Calculated properties

rSCAN gives B2 NiAl [Pm-3m] (+0.75% biaxial strain in the (111) plane) a volume per atom of 12 A^3/atom. Experiment gives unstrained NiAl (Pm-3m) a volume of 11.96 Å³/atom (diffraction).
PBEsol gives neodymium orthotantalate [P2/c] ((010) biaxial strain, ε = -1%) a volume per atom of 13 A^3/atom. As measured, unstrained NdTaO4 (C2/c) has a volume of 13.06 Å³/atom (diffraction).
PBE predicts that Ba1 Br6 Cs4 [R-3c] (under uniaxial strain of +1.2% in the [11-20] direction) has a volume per atom of 48 A^3/atom.
GFN1-xTB (tight binding) predicts that body-centered cubic niobium metal has a volume per atom of 19 A^3/atom. When it is measured, the volume is 17.98 Å³/atom (diffraction).
PBE predicts that Ti5Nb2C3N4 [R3m] has a volume per atom of 10 A^3/atom.
SevenNet-l3i5 (machine-learned potential) gives O9 Pb3 Sn2 Zr1 [Pmm2] a volume per atom of 15 A^3/atom.
SevenNet-l3i5 (machine-learned potential) gives NaMgF3 [Pm-3m] a volume per atom of 12 A^3/atom. When NaMgF3 (Pnma) is measured, the volume is 11.21 Å³/atom (200 K, diffraction).
SevenNet-0 (machine-learned potential) gives Hf1 O8 Si1 Sn2 [Pmmm] ((001) biaxial strain, ε = -2%) a volume per atom of 11 A^3/atom.
PET-OMat-S (machine-learned potential) predicts that In1 N5 Sc2 Y2 [R3m] has a volume per atom of 13 A^3/atom.
PET-MAD-S 1.6 (machine-learned potential) predicts that ordered Hf₀.₅Zr₀.₅SiO₄ [I-4] has a volume per atom of 10 A^3/atom.
PBEsol gives Hf1 Mg2 O6 Si1 [R3] a volume per atom of 10 A^3/atom.
RPBE+D3 predicts that Al1 B1 N1 P1 [P-6m2] (under uniaxial strain of +3% in the [11-20] direction) has a volume per atom of 15 A^3/atom.
PET-MAD-S 1.6 (machine-learned potential) predicts that scheelite-type yttrium vanadate has a volume per atom of 12 A^3/atom. In the lab, YVO4 (I41/amd) shows a volume of 13.28 Å³/atom (diffraction).
r2SCAN predicts that Bi1 Co1 Zr1 [F-43m] (under uniaxial strain of -1.5% in the [110] direction) has a volume per atom of 20 A^3/atom.
LDA gives fcc elemental silver a volume per atom of 16 A^3/atom. Experiment gives Ag (Fm-3m) a volume of 16.87 Å³/atom (diffraction).
PW91 gives O3 Ru1 Ti1 [R3c] (at 7.5 gigapascals) a volume per atom of 10 A^3/atom.